According to DFT (PBE), a neutral Sn vacancy in ordered Sn0.125Si0.875 (P-43m, no. 215) (simulation box of 32 atoms) has an average outward displacement of the defect's nearest neighbors of -0.264 angstrom and a maximum host-atom displacement of 0.264 angstrom. At the r2SCAN+rVV10 level, YLuNi2Sb2 (P-4m2) shows a volume of 20.4 A^3/atom. In the lab, SnSSe (alloy, P-3m1) shows a band gap of 1.59 eV (nanostructure, diffuse reflectance). At the HSE06 hybrid DFT level, a two-dimensional structure of SnSSe (Cm, no. 8) (layer count 1) shows a computed band-gap energy of 1.65 eV. According to HSEsol, the (111) surface of vacancy-ordered double perovskite Rb2PdCl6 (Fm-3m) (22.8 Å film) has a conduction band minimum below the vacuum level of 5.31 eV. According to PET-OMat-S (machine-learned potential), a neutral S vacancy in a sheet of tungsten molybdenum sulfide WMo2S6 (36-atom host supercell, chemical potentials taken from the elemental phases) has an energy of formation of 2.90 eV. At the DFT (PBE) level, ordered Sc0.5Ga0.5N (P3m1, no. 156) shows a volume of 13.2 A^3/atom. Measurements on BN (hexagonal, P63/mmc) find a band gap of 6.4 eV (approximate). At the HSE06@PBE level, wurtzite BN shows a computed band-gap energy of 6.57 eV. At the DFT (PBEsol) level, the (010) surface plane of rhodium platinum oxide RhPtO4 (Cmmm, no. 65) (film 9.6 angstroms in thickness) shows a density of states within about 0.2 eV of the Fermi energy of 0.578 states/eV per atom. According to DFT (PBEsol), a neutral Si vacancy in natisite-type Li2TiSiO5 (simulation box of 36 atoms) has an average outward displacement of the defect's nearest neighbors of -0.211 angstrom and a maximum host-atom displacement of 0.394 angstrom. According to r2SCAN meta-GGA, PdNiGe2 (Pmc21) has a cell parameter a of 3.503 angstrom, a unit-cell parameter b of 6.072 angstrom, a c-axis length of 5.532 angstrom, a density ρ of 8.759 g/cm^3, a mean nearest-neighbour (NN) spacing of 2.396 angstrom and a minimum atomic pair distance r_min of 2.370 angstrom. According to optB88-vdW, the (100) surface of RuCoSi2 (P21) (9.1 Å film) has a density of states within about 0.2 eV of the Fermi energy of 0.484 states/eV per atom and a max. atomic spin moment ms of 0.003 μ_B. At the DFT (PBE) level, neutral Sb on the Ga site (next to 4 As) in In4Ga2As5Sb (P3m1, no. 156) (simulation box of 36 atoms) (remark: doubtful) shows a net spin magnetisation per cell of 0.222 μ_B and a max. atomic spin moment ms of 0.030 μ_B. According to DFT (PBE), SnSi2O6 (C2, no. 5) has a volume of 14.9 A^3/atom. According to DFT-LDA, the (010) surface of IrPd3 (P21/m) (7.7 Å film) has a computed band-gap energy of 0.00 eV. According to DFT (PBEsol), the (001) surface plane of scheelite CaWO4 (film 11.5 angstroms in thickness) has a VBM depth below vacuum of 7.44 eV. At the optB88-vdW level, the (100) surface plane of ordered InSb0.5As0.5 (P-4m2, no. 115) (film 11.4 angstroms in thickness) shows a conduction band minimum below the vacuum level of 4.28 eV. According to DFT (PBE), ZrGeO4 (I41/a) (remark: doubtful: it includes the strain energy of another functional's geometry) has a ΔEf of -2.50 eV atom⁻¹. At the DFT (PBEsol) level, a neutral Re vacancy in tungsten rhenium oxide WReO6 (P4/mmm, no. 123) (simulation box of 32 atoms) (remark: doubtful) shows a density of states within about 0.4 eV of the Fermi energy of 0.436 states/eV per atom. At the HSE06+D3(BJ)-ATM level, a neutral Al vacancy in yttrium aluminum oxide YAlO3 (Pnma, no. 62) (simulation box of 40 atoms) shows a computed width of the largest electronic gap close to EF of 5.893 eV, a computed ε(lowest unoccupied) − ε(highest occupied) of 0.331 eV, a net spin magnetisation per cell of 3 μ_B and a max. atomic spin moment ms of 0.557 μ_B. According to r2SCAN meta-GGA, a neutral Sb vacancy in SbAs (R3m, no. 160) (32-atom simulation cell, As-rich chemical potentials) has an energy of formation of 1.44 eV. At the PBE+D3 level, the (010) surface plane of GaAlNP (Cm, no. 8) (film 3.5 angstroms in thickness) shows a conduction band minimum below the vacuum level of 3.10 eV. As measured, LiI (Fm-3m) has an electron affinity of 1.4 eV. According to DFT (PBE), the (10-10) surface plane of hexagonal LiI (film 7.9 angstroms in thickness) has a conduction band minimum below the vacuum level of 2.12 eV. According to MACE-MPA-0 (machine-learned potential), an Au-on-Cd substitution in ordered Zn0.5Cd0.5GeP2 (I-4, no. 82) (1 in every 4 substituted) has an energy of substitution of 0.15 eV. At the CHGNet 0.3.0 (machine-learned potential) level, ZrTiO4 (Pc) shows a volume of 11.4 A^3/atom.